{"compound": "LaNi₂SiGe", "space_group": "I4mm, #107", "system": "(1 1 0)-oriented surface, slab thickness = 8.2 Å", "method": "SevenNet-0 (machine-learned potential)", "surface energy σ [J/m^2]": 1.0}
{"compound": "Ba₂AgSi₃", "space_group": "Fddd, #70", "system": "substitutional In on the Si site (In_Si) (site 2 of 2), 1 in every 12 substituted", "method": "GGA-PBE", "a-axis lattice constant [Å]": 8.742, "lattice parameter b [Å]": 15.15, "unit-cell edge length c [Å]": 19.89, "avg. dopant–NN distance (3 neighbors) [Å]": 2.637, "atomic volume change ΔΩ/Ω0 [%]": 2.536}
{"compound": "ordered In₀.₅Ga₀.₅As", "space_group": "P3m1, #156", "system": "(112̄0)-oriented surface, slab thickness = 10.5 Å", "experiment": "bulk In0.5Ga0.5As (alloy, F-43m): band gap = 0.81 eV", "method": "HSE03", "calculated smallest valence-to-conduction band gap at the same k-point [eV]": 1.295}
{"compound": "As4P3I3", "space_group": "Cm", "system": "sheet, 4 layers", "method": "PBE+D3(BJ)", "average nearest-neighbor distance ⟨dNN⟩ [Å]": 2.463, "height difference Δz between the highest and lowest atoms [Å]": 27.18, "mean interlayer spacing ⟨d⟩ [Å]": 7.152}
{"compound": "Si₃Sn₂Ge", "space_group": "Cm, #8", "method": "GFN1-xTB (tight binding)", "isotropic shear modulus μ (Hill approximation) [GPa]": 29.58, "polycrystalline Young's modulus (Hill) [GPa]": 78.28, "ω_max(Γ) of the simulation cell [cm-1]": 476.6, "ΔH_mix relative to SiGe (Cm) and SiSn (Cm) [meV per atom]": -93.83, "ν (Hill average)": 0.323, "empirical-model Hv [GPa]": 4.467}
{"compound": "PbSn₄Se₅", "space_group": "I4/mmm, #139", "system": "(1 1 0)-oriented surface, slab thickness = 9.0 Å", "method": "r2SCAN+rVV10", "electron affinity [eV]": 3.8}
{"compound": "LiC", "space_group": "Immm, #71", "system": "(1 0 0)-oriented surface, slab thickness = 5.4 Å", "method": "LAK", "electron affinity [eV]": 2.4}
{"compound": "InGa₂N₃", "space_group": "R3, #146", "system": "substitutional Al on the In site (Al_In) (site 2 of 2), 1 in every 4 substituted", "method": "GGA-PBE", "a-axis lattice constant [Å]": 5.719, "unit-cell edge length c [Å]": 16.10, "avg. dopant–NN distance (4 neighbors) [Å]": 1.912, "atomic volume change ΔΩ/Ω0 [%]": -3.578}
{"compound": "ordered Sn₀.₂₅Si₀.₅Ge₀.₂₅O₂", "space_group": "C2, #5", "method": "GGA-PBEsol", "average nearest-neighbor distance around Si (CN = 4) [Å]": 1.632, "average nearest-neighbor distance around Ge (CN = 4) [Å]": 1.744}
{"compound": "GeSb₂SeTe₃", "space_group": "R3m, #160", "system": "two-dimensional crystal, 2L", "method": "DFT-LDA", "cleavage energy Ecl [J/m^2]": 0.3}
{"compound": "AgCuIn4", "space_group": "I422", "system": "(100) surface, 6.9 Å film", "method": "vdW-DF-cx", "remark": "doubtful: it includes the strain energy of another functional's geometry", "surface energy σ [J/m^2]": 0.8}
{"compound": "alpha′-Ag₃In", "system": "neutral In-site vacancy (V_In), silver-rich, 32 atoms/cell", "method": "PBE+D4", "remark": "doubtful: it includes the strain energy of another functional's geometry", "energy of formation [eV]": 1.1}
{"compound": "ordered MgH₂Mo₀.₅W₀.₅O₅", "space_group": "P1, #1", "method": "MACE-MPA-0 (machine-learned potential)", "bulk modulus [GPa]": 53}
{"compound": "ordered Hf₀.₂₅Ti₀.₇₅", "space_group": "Imm2, #44", "system": "(1 0 0)-oriented surface, slab thickness = 7.5 Å", "method": "GGA-PBE", "remark": "doubtful: it includes the strain energy of another functional's geometry", "surface energy σ [J/m^2]": 2.0}
{"compound": "wurtzite gallium antimonide", "space_group": "P6₃mc, #186", "system": "(101̄0)-oriented surface, slab thickness = 7.6 Å", "experiment": "GaSb (F-43m): ionisation energy = 4.8 eV (photoemission threshold)", "method": "GGA-PBE", "IP [eV]": 4.6}
{"compound": "potassium chloride", "system": "(0 0 1)-oriented surface, slab thickness = 12.5 Å", "experiment": "KCl (Fm-3m): ionisation energy = 8.6 eV (slow-electron absorption)", "method": "GGA-PBEsol", "IP [eV]": 6.2}